[LDA] CsAu (Pm-3m), -2.25% uniaxial strain along [111]: hole conductivity effective mass (directional harmonic mean) = 0.091 m0, strain energy = 2.137 meV/atom, applied uniaxial stress (σ > 0 for tension) = -0.937 GPa
[HSE06@PBE] lead mercury zinc selenide Pb6HgZnSe8 (P2/m, #10): calculated band gap = 1.24 eV
[r²SCAN] Fe3PO4F3 (R3, #146): maximum local spin moment = 3.650 μB
[r²SCAN] VPdTe2S2 (P2/m, #10): average distance from the V site to its 6 nearest neighbors = 2.575 Å
[PET-MAD-S 1.6+D3(BJ) (machine-learned potential)] yttrium scandium gallium nitride YSc2Ga2N5 (Imm2, #44): volume = 11.3 Å3/atom
[LDA] hafnium titanium silicide HfTiSi2 (Pmc21, #26), +4.5% biaxial strain in the (001) plane: volume = 16.1 Å3/atom
[RPBE] scandium aluminum oxide ScAlO3 (R3c, #161) (remark: doubtful: it includes the strain energy of another functional's geometry): enthalpy of formation = -3.03 eV per atom
[LDA (VWN)] Mo2Re intermetallic (Fmmm, #69), +1% biaxial strain in the (001) plane: calculated band gap = 0.00 eV [experimental value: unstrained Mo2Re (phase not stated): band gap 0 eV (a metal, no gap)]
[PBEsol] layered perovskite Sr2MoO4 (I4/mmm, #139), on the lattice of Sr2SnO4: density of states N(E) averaged over approximately EF ± 0.2 eV = 0.364 states/eV per atom, electron spin polarization in an energy window around EF = 25.92 %, maximum local spin moment = 0.945 μB
[MACE-MPA-0+D3(BJ) (machine-learned potential)] cesium rubidium iodide Cs2RbI3 (I4/mmm, #139), +1.5% uniaxial strain along [001] (remark: without LO-TO splitting): highest-frequency Γ mode without LO–TO splitting = 80 cm⁻¹
[SCAN] titanium tin selenide TiSnSe4 (Cmmm, #65): density of states N(E) averaged over approximately EF ± 0.2 eV = 0.204 states/eV per atom
[rigid-ion Morse (force field)] SnSi3O8 (C2, #5) (remark: without LO-TO splitting): highest-frequency Γ mode without LO–TO splitting = 1057 cm⁻¹
[CHGNet 0.3.0 (machine-learned potential)] diamond cubic Si (Fd-3m): polycrystalline shear modulus in the Voigt-Reuss-Hill approximation = 42.00 GPa, polycrystalline Young's modulus (Hill) = 105.0 GPa, single-crystal elastic constant C11 = 118.4 GPa, single-crystal elastic constant C12 = 45.86 GPa, single-crystal elastic constant C44 = 46.30 GPa, ν_VRH = 0.250 [experimental value: shear modulus 64 GPa (300 K), Young's modulus 160 GPa (roughly), C11 165.7 GPa (single crystal, 293 K, ultrasonic), C12 63.9 GPa (diamond, 300 K), C44 79.6 GPa (cubic, single crystal, 298 K), Poisson's ratio 0.28 (cubic)]
[HSE06@PBE] cadmium zinc sulfide Cd3ZnS4 (Pm, #6), +1% biaxial strain in the (001) plane, other dimensions held: calculated lowest direct bandgap = 2.153 eV
[PBE+D3(BJ)] SnSiS4 (P3m1, #156): enthalpy of formation = -0.56 eV per atom
[r²SCAN] tungsten sulfide WS3 (Pm-3m, #221), -1.2% biaxial strain in the (111) plane (remark: doubtful): strain energy = 2.962 meV/atom
[HSE03] K2AuGaCl6 (Fm-3m): calculated lowest direct bandgap = 0.191 eV
[PET-OMAD-S+D3(BJ) (machine-learned potential)] mercury gallium sulfide HgGa2S4 (P-42m, #111): bulk modulus B0 = 51 GPa [experimental value: HgGa2S4 (defect chalcopyrite, I-4): bulk modulus 48.1 GPa (powder, high-pressure experiment)]
[rev-vdW-DF2] tungsten molybdenum vanadium selenide WMo2VSe8 (Pmm2, #25) (remark: doubtful): density of states N(E) averaged over approximately EF ± 0.4 eV = 0.285 states/eV per atom
[PBEsol] In2NSb (Cm), -2.4% uniaxial strain along [100]: strain energy = 3.823 meV/atom, applied uniaxial stress (σ > 0 for tension) = -1.999 GPa
[r²SCAN] YScB2O6 (R-3, #148), +2% biaxial strain in the (0001) plane: hole conductivity effective mass (directional harmonic mean) = 1.759 m0, strain energy = 7.488 meV/atom, average of the two in-plane principal stresses (tension taken as positive) = 5.976 GPa
[r²SCAN] pyrite-type PtP2 (Pa-3, #205): enthalpy of formation = -0.80 eV per atom
[PBEsol] NbFeCo3Cu3 intermetallic (P-4m2, #115): density of states N(E) averaged over approximately EF ± 0.2 eV = 0.605 states/eV per atom, electron spin polarization in an energy window around EF = -61.46 %, maximum local spin moment = 2.794 μB
[PBEsol] MnCuZnAl intermetallic (P4mm, #99), +1.12% shear strain between [100] and [001]: magnetization M = 0.60 Bohr magnetons per atom